First-principles data

Cd4S3Te (space group Pm, monoclinic), In_{Cd} (site 2 of 4), site fraction 1/16; DFT (PBEsol); ΔE_sub 0.8 eV
TlAlI4 (space group P21/c, monoclinic), Se_{I} (site 1 of 4), site fraction 1/16; TASK; total magnetic moment per cell 1.013 μB; largest local spin magnetic moment μ_spin 0.435 μB
TiPdSi (space group Pnma), (110) surface, 9.7 Å film; r2SCAN meta-GGA; WF 4.1 eV
Mg2HfO4 (space group I41/amd, tetragonal), V_{O}^×, pure-element reservoirs, 28-atom supercell; HSE06 hybrid DFT (remark: doubtful: two programs disagree under PBEsol); defect formation enthalpy ΔH_f 6.8 eV
Li14MnCuO9 (space group P3, trigonal), V_{Li}^× (site 4 of 6), 25-atom supercell; DFT (PBEsol) (remark: doubtful: the result may have an error that comes from the set-up or the analysis); avg. 1NN radial relaxation around the defect (+ outward, − inward) -0.112 Å
MgPd4As2 (space group P1), neutral Mg vacancy (12-fold site), 28-atom cell; rev-vdW-DF2; N(E) within ~0.4 eV of E_F 0.421 states/eV per atom
Hf4ZrC4N (space group R3m, rhombohedral), Hf_{Zr}^×, 40-atom supercell; r2SCAN meta-GGA; N(E) within ~0.4 eV of E_F 0.138 states/eV per atom
Mg3Sn5O8 (space group Cmm2, orthorhombic), freestanding sheet, layer count 2; rev-vdW-DF2; direction-averaged hole mass m_h (harmonic mean) 1.200 m₀
wolframite-type ScNbO4 (space group P2/c), Ta substituting for Nb, 1 in 4; RS-DDH; calculated max. energy gap near E_F 5.556 eV; calculated energy separation between the highest filled and lowest empty states 5.556 eV [measured: undoped ScNbO4 (monoclinic wolframite-type, P2/c): band gap = 4.8 eV (powder, UV-vis diffuse reflectance)]
SrAg2InGa (space group Imm2, orthorhombic); r2SCAN meta-GGA; ΔH_f -0.3 eV atom⁻¹
2H-GaAs, Sb_{Ga}, site fraction 1/18; DFT-LDA; largest local spin magnetic moment μ_spin 0.000 μB
TaWMo (space group Fmm2, orthorhombic), (100) surface, film 6.4 angstroms in thickness; EAM (force field); surface formation energy 2.6 J m-2
NbS2 (space group R3m, rhombohedral), freestanding sheet, layer count 2; TM; WF 5.3 eV
Na5BrI4 (space group I4/mmm); HSE06 hybrid DFT; ΔH_f -1.5 eV atom⁻¹
TiAg3Zn12 (space group P4/mmm, tetragonal), V_{Ag}^× (site 2 of 2), pure-element reservoirs, 32-atom supercell; r2SCAN meta-GGA; defect formation enthalpy ΔH_f 0.7 eV
NaBTiO4 (space group I-4, tetragonal); DFT (PBEsol); ΔH_f -2.6 eV atom⁻¹
Ba2WAlO6 (space group Fm-3m, cubic); r2SCAN+SOC; N(E) within ~0.4 eV of E_F 0.422 states/eV per atom
RuAl8 (space group I4/mmm, tetragonal), (101) surface, film 14.2 angstroms in thickness; r2SCAN+SOC; surface formation energy 1.2 J m-2
PdAu2Sn4 (space group C2/m, monoclinic), (010) surface, film 6.3 angstroms in thickness; DFT (PBEsol); surface formation energy 0.9 J m-2
YScB4 (space group P6/mmm, hexagonal), V_{Y}^×, pure-element reservoirs, 24-atom supercell; r2SCAN+rVV10; defect formation enthalpy ΔH_f 4.2 eV
Ni3Cu2Ga (space group P-3m1, trigonal), Pt_{Cu}, site fraction 1/12; BEEF-vdW; N(E) within ~0.4 eV of E_F 0.524 states/eV per atom
Pt2NiCu9 (space group P-3m1, trigonal), Pd_{Pt}, site fraction 1/6; DFT (PBEsol); N(E) within ~0.4 eV of E_F 0.584 states/eV per atom
HgP2 (space group Pna21, orthorhombic), (100) surface, film 9.8 angstroms in thickness; HSE06 hybrid DFT; surface formation energy 0.3 J m-2
MnPt3O6 (space group Cmmm, orthorhombic), V_{Pt}^× (6-fold site), 30-atom supercell; DFT (PBEsol) (remark: not the ground state; doubtful: the moment doesn't fit the electron count, so bands are partly filled on this k-mesh); N(E) within ~0.4 eV of E_F 0.282 states/eV per atom; spin polarisation in the vicinity of the Fermi level 46.28 %; total magnetic moment per cell 11.2 μB; largest local spin magnetic moment μ_spin 3.541 μB